Formula	Space group	System	Theory	Remark	Result	measured
rhombohedral As1 Sb1 Sc2	R-3m	Te-for-Sb substitution (TeSb), substituted fraction x = 1/7	DFT (r2SCAN)	-	substitution energy -0.88 eV	-
SrLa2Ir6Si6	Fmmm	-	BLYP	-	calculated band gap 0.00 eV	-
monoclinic Nb1 O7 Sb1 Sr2	Cm	-	SOGGA11	doubtful	mean electron mass 2.86 electron masses	-
TiMnSb	P4/nmm	-	PET-OMat-S (machine-learned potential)	-	volume 17.4 Å³ per atom	-
orthorhombic H1 Li1 Nd2 O3 (010) surface	Immm	5.5 Å thick film	DFT (PBEsol)	-	surface energy 1.17 J/m²	-
monoclinic Mo1 Re1 S3 Se1	P2/m	sheet, 3-layer-thick film	r2SCAN+D3(BJ)	-	density of states within about 0.2 eV of the Fermi level 0.486 states/eV per atom	-
triclinic Ag5 P2 Se8 Sn1	P1	middle dopant–dopant configuration	DFT (r2SCAN)	doubtful: the reference from which the result counts may be unsound	interaction energy of the pair (negative for attraction) -0.624 eV	-
orthorhombic Pb3 Se3 Sn1 Te1	Amm2	neutral vacancy on the Te sublattice (VTe), 32-atom supercell, elemental reference states	DFT (LDA)	doubtful: it includes the strain energy of another functional's geometry	defect formation energy 2.55 eV	-
trigonal Se1 Te7 Ti1 Zr3	P3m1	neutral Ti-on-Te antisite defect (TiTe) (site 2 of 7), 36-site supercell	r2SCAN+SOC	-	density of states within about 0.4 eV of the Fermi level 0.575 states/eV per atom	-
tetragonal Ga3 Pd2 Sc6 Sn1	I4mm	-	DFT (r2SCAN)	-	density of states within about 0.4 eV of the Fermi level 0.642 states/eV per atom; energy of mixing from Sc3PdGa2 and Sc3PdSn2 in the P4/mmm structure 19.77 meV/atom	-
Zn3CdSi4As8	C2	-	MS1	-	mean electron mass 0.14 electron masses	-
tetragonal Ag2 Be1 Sn1 Te4 (100) surface	I-42m	12.1 Å thick film	hybrid DFT (HSE06)	-	electron affinity 4.24 eV	-
ThBrCl	P21/m	Se substituting for Br, 1 in 8	r2SCAN+D3(BJ)	-	lattice constant a 6.358 Å; lattice constant b 3.718 Å; lattice constant c 7.239 Å; mean distance from the doped site to its 3 nearest neighbours 2.870 Å; change in volume per atom 1.841 %	-
orthorhombic Ru6 Ta5 W1	Immm	-	DFT (PBEsol)	-	density of states within about 0.4 eV of the Fermi level 0.540 states/eV per atom	-
NaTi5Se8	C2/m	neutral Ti vacancy (site 3 of 3), 28-atom cell	DFT (LDA)	-	density of states within about 0.4 eV of the Fermi level 0.617 states/eV per atom	-
orthorhombic Se2 Te3 Zn5 (100) surface	Imm2	4.2 Å thick film	DFT (r2SCAN)	-	calculated smallest direct gap 2.902 eV	-
Zr3Pt4Si4	Immm	-	SCAN+rVV10	-	energy of formation -1.23 eV per atom	-
Co	Fm-3m	(111) surface, 8.0 Å film	MVS	-	work function 5.10 eV	Co (fcc, Fm-3m): work function = 5 eV
tetragonal Ba1 Ga3 Ni1 (100) surface	I4mm	6.6 Å thick film	DFT (r2SCAN)	-	density of states within about 0.2 eV of the Fermi level 0.686 states/eV per atom	-
trigonal Cd1 I2	P-3m1	sheet, 3-layer-thick film	mBEEF	-	calculated band gap 2.91 eV	Cd1 I2 (P63mc): band gap = 3.2 eV (an indirect gap, at an unstated temperature, by optical absorption, on a single crystal)
1T-HfS2	P-3m1	-	DFT (LDA)	-	calculated widest gap near the Fermi level 0.601 eV; calculated gap between filled and empty levels 0.601 eV	band gap = 1.96 eV (indirect)
antiperovskite MgCo3C	Pm-3m	-	PBEsol+DMFT	-	largest lasting moment of a d shell in the paramagnet 0.348 μB; largest instantaneous moment of a d shell 1.423 μB	-
CaTl2Br4	P-1	-	DFT (PBEsol)	-	lattice constant a 4.208 Å; lattice constant b 7.294 Å; lattice constant c 8.606 Å	-
monoclinic Cd1 Mg2 S4 Zn1 (010) surface	Cm	9.9 Å thick film	hybrid DFT (HSE06)	-	calculated band gap 3.70 eV	-